DFT results

IrCo2AlGa2 (space group I4mm) / HSE / magnetic moment: 0.4 μ_B/atom
Ta2WNb2 (space group I4mm) / r²SCAN / crystallographic density Dx: 13.86 g/cc / ⟨dNN⟩: 2.816 angstrom / lattice constant a: 3.263 angstrom / unit cell dimension c: 16.46 angstrom / average distance from the Nb site to its 8 nearest neighbors: 2.843 angstrom
silicon carbide (space group P3m1, No. 156), +1.5% strain applied along the [11-20] axis / r²SCAN (remark: without LO-TO splitting) / highest Γ-point phonon frequency: 938 1/cm; vs measured: unstrained SiC (3-layer polytype, F-43m): highest zone-centre phonon = 795 cm⁻¹ (Raman)
Mo2CuAl (space group P4/mmm, No. 123) / PET-OMat-S (machine-learned potential) (remark: doubtful: the cell is unstable against strain in DFT) / C11: 209.0 GPa / C12: 241.2 GPa / C13: 114.1 GPa / C33: 271.6 GPa / C44: 92.28 GPa
PbGe4Si (space group P3m1, No. 156) / GGA-PBEsol / average volume per atom: 25 Å3/atom
ScAl3AsS3 (space group Immm, No. 71) / optB86b-vdW / calculated energy band gap: 0.0 eV
TiCuZn (space group P4mm, No. 99) / r²SCAN / average DOS within approximately ±0.2 eV of the Fermi level: 0.892 states/eV per atom / direction-averaged Drude plasma frequency: 5.519 eV / ab-plane unscreened plasma frequency: 5.885 eV / Drude plasma frequency for light polarized along c: 4.703 eV / directionally averaged resistivity–mean free path product: 7.659 10⁻¹⁶ Ω m² / resistivity–mean free path product in the basal plane: 6.456 10⁻¹⁶ Ω m²
Rb2InBiBr6 (space group R3, No. 146) / GGA-PBEsol / C33: 14.60 GPa / C44: 8.27 GPa / maximum phonon frequency at Γ (simulation cell): 145.5 1/cm / VRH Poisson's ratio: 0.358 / longitudinal wave speed cL in a polycrystal: 2.270 km s⁻¹ / speed of sound (shear waves, polycrystal): 1.068 km s⁻¹
Al4SbAs3 (space group P2_1, No. 4) / HSE / formation energy from the elements: -0.4 eV/atom
Zn3CdBi2P2N8 (space group P1), on the lattice of Zn3CdIn2P2N8 / HSE / lowest optical phonon frequency at Γ (imaginary shown as negative): 49.63 1/cm
CsKAuP (space group Ama2, No. 40) / r²SCAN (remark: doubtful: two programs disagree under PBEsol) / mh* (harmonic average over directions): 2.915 mₑ
ScVB4 (space group Immm, No. 71) / r²SCAN / formation energy from the elements: -0.9 eV/atom
Sb2S2Te (space group R-3m), -1.5% biaxial strain in the (0001) plane / PET-OMAD-S+D3(BJ) (machine-learned potential) / average volume per atom: 24 Å3/atom
bismuth vanadate (space group C2, No. 5) / vdW-DF2 / calculated energy band gap: 3.0 eV
Cs3NbO4 (space group Imm2, No. 44) / r²SCAN / electron effective mass: 0.55 mₑ
HfRuNiSi2 (space group I-4m2, No. 119) / GGA-PBEsol / B0: 203 GPa
RhPt4Al5 (space group P4/m, No. 83) / LDA+SOC (remark: doubtful) / average DOS within approximately ±0.2 eV of the Fermi level: 0.327 states/eV per atom
HfPtNiCu (space group F-43m) / GGA-PBEsol / calculated energy band gap: 0.0 eV
GdIr3Pt2 (space group Cmmm, No. 65) / HISS / calculated energy band gap: 0.0 eV
MgPb2SnSe4 (space group C2/m) / DFT-LDA (remark: doubtful: the gap is so narrow that the bands may be inverted) / electron effective mass: 0.20 mₑ
CuHg2GaSe4 (space group I-42m) / GGA-PBEsol / lowest optical phonon frequency at Γ (imaginary shown as negative): 34.17 1/cm / average κL at 300 K: 1.631 W/m-K / κL (⊥ c, 300 K): 1.874 W/m-K / average lattice thermal conductivity of the isotopically pure crystal at 300 K: 1.640 W/m-K
Na2ScBO4 (space group I-4, No. 82) / GGA-PBEsol / lowest optical phonon frequency at Γ (imaginary shown as negative): 125.8 1/cm
Ga2TeSe (space group R3m, No. 160), +3% biaxial strain in (0001), no Poisson relaxation / optB88-vdW / calculated energy band gap: 0.3 eV; vs measured: GaTe0.5Se0.5 (alloy, monoclinic, C2/m): band gap = 1.8 eV (nanostructure, photoluminescence)
Cu3Au-type TiPt3, +1% strain applied along the [111] axis / r²SCAN / average volume per atom: 15 Å3/atom; vs measured: unstrained TiPt3 (Pm-3m): volume = 14.80 Å³/atom (diffraction)